DFT results

With r²SCAN, we obtain for ordered TaW0.5Mo0.5N2 (P3m1) (external pressure of 2 GPa) a cell volume per atom of 10.4 Å³ per atom. With HSE06, we obtain for anti-La2O3-type magnesium nitride a computed E_gap of 2.84 eV. When Mg3N2 (Ia-3) is measured, the band gap is 2.8 eV. Calculations on MoReS4 (P-6m2) (external pressure of 0.5 GPa) with LDA yield a DOS near EF (about ±0.2 eV) of 0.629 states/eV per atom and a largest local spin magnetic moment μ_spin of 0.000 Bohr magnetons. With r²SCAN, we obtain for Zr2W2N3 (C2/m) (+1.6% [100] uniaxial strain, lateral dimensions fixed) a DOS near EF (about ±0.2 eV) of 0.242 states/eV per atom, an E_strained − E_unstrained of 4.245 meV/atom and a σ (uniaxial, tension positive) of 6.591 GPa. Calculations on Cu2SiS3 (Imm2) with GGA-PBEsol yield an energy relative to the ordered Cc structure of 9.141 meV/atom. Calculations on SnGe5 (P21/m) ((001) plane strained biaxially by +0.5%) with GGA-PBEsol yield a DOS near EF (about ±0.4 eV) of 0.072 states/eV per atom, an E_strained − E_unstrained of 0.422 meV/atom and an average in-plane normal stress (+ tensile, − compressive) of 0.689 GPa. With SevenNet-0 (machine-learned potential), we obtain for Li14MnCuO9 (P3) (+2% biaxial strain in the (0001) plane) a cell volume per atom of 9.8 Å³ per atom. With GGA-PBEsol, we obtain for Sc6Al2O (Fm-3m) (remark: without LO-TO splitting) a highest-frequency Γ mode without LO–TO splitting of 458 cm-1. With DD-RSH-CAM, we obtain for FeC6Ge2N6 (P-3) (external pressure of 2 GPa) (remark: doubtful: the cells may differ in a second way, such as a distortion that only some of them made, so their differences needn't come from the stated change) a computed E_gap of 5.86 eV. Calculations on Ni5Al3 (Cmmm) with SG4 yield a DOS near EF (about ±0.2 eV) of 0.478 states/eV per atom. With PBEsol+SOC, we obtain for PtNi2 (P-3m1) a DOS near EF (about ±0.2 eV) of 1.577 states/eV per atom, a largest local spin magnetic moment μ_spin of 0.702 Bohr magnetons and a largest magnitude of the atomic orbital moment μL of 0.057 Bohr magnetons. Calculations on HfFe2Al (Fm-3m) (+1% [110] uniaxial strain) with GGA-PBEsol yield a ρ of 9.944 g/cm³, a mean nearest-neighbour distance of 2.570 Å, a shortest center-to-vertex distance in the Hf coordination polyhedron of 2.573 Å, a largest Hf–ligand distance in the first coordination shell of 2.590 Å and a mean strain normal to the load axis of -0.258 %. With r²SCAN, we obtain for Ta5Rh4Co (P4/mmm) a DOS near EF (about ±0.2 eV) of 0.790 states/eV per atom. With HSE06, we obtain for ordered Ga0.25Al0.75P0.5As0.5 (C2) an energy relative to the ordered Amm2 structure of -0.043 meV/atom. With GGA-PBEsol, we obtain for ordered CdSn0.5Ge0.5Sb2 (Ama2) a formation enthalpy of 0.07 eV/atom. Calculations on CaCo2Pb2 (I4/mmm) with PET-OMat-S (machine-learned potential) (remark: without LO-TO splitting) yield a highest-frequency Γ mode without LO–TO splitting of 207 cm-1. With vdW-DF3-opt1, we obtain for LiSbSe2 (R-3m) a cell volume per atom of 22.5 Å³ per atom. Calculations on Cu2CoPbSe4 (I-42m) with LDA yield a DOS near EF (about ±0.2 eV) of 0.699 states/eV per atom, a spin polarization P close to the Fermi level of -27.42 % and a largest local spin magnetic moment μ_spin of 1.823 Bohr magnetons. With r2SCAN+D3(BJ)+SOC, we obtain for Hf2Ge (I4/mcm) a cell volume per atom of 18.9 Å³ per atom. Calculations on WTe2F (R-3m) with r²SCAN yield a formation enthalpy of -0.25 eV/atom. Calculations on K7AgO4 (Imm2) with LDA (remark: doubtful: it includes the strain energy of another functional's geometry) yield a formation enthalpy of -1.21 eV/atom. With MACE-MPA-0+D3(BJ) (machine-learned potential), we obtain for SrCa2Al4O9 (R32) an elastic constant C44 of 20.02 GPa and a ν (Hill average) of 0.314. Calculations on Sn2Ge3O8 (C2/m) with r²SCAN yield a ρ of 4.963 g/cm³, a mean nearest-neighbour distance of 1.922 Å, a lattice constant b of 5.720 Å, a unit-cell edge length c of 4.926 Å, a lattice parameter β (conventional cell) of 108.8 ° and a mean Sn-site bond distance (CN = 5) of 2.650 Å. Calculations on Ru4IrNi (P3m1) with HSE06 yield a formation enthalpy of 0.10 eV/atom.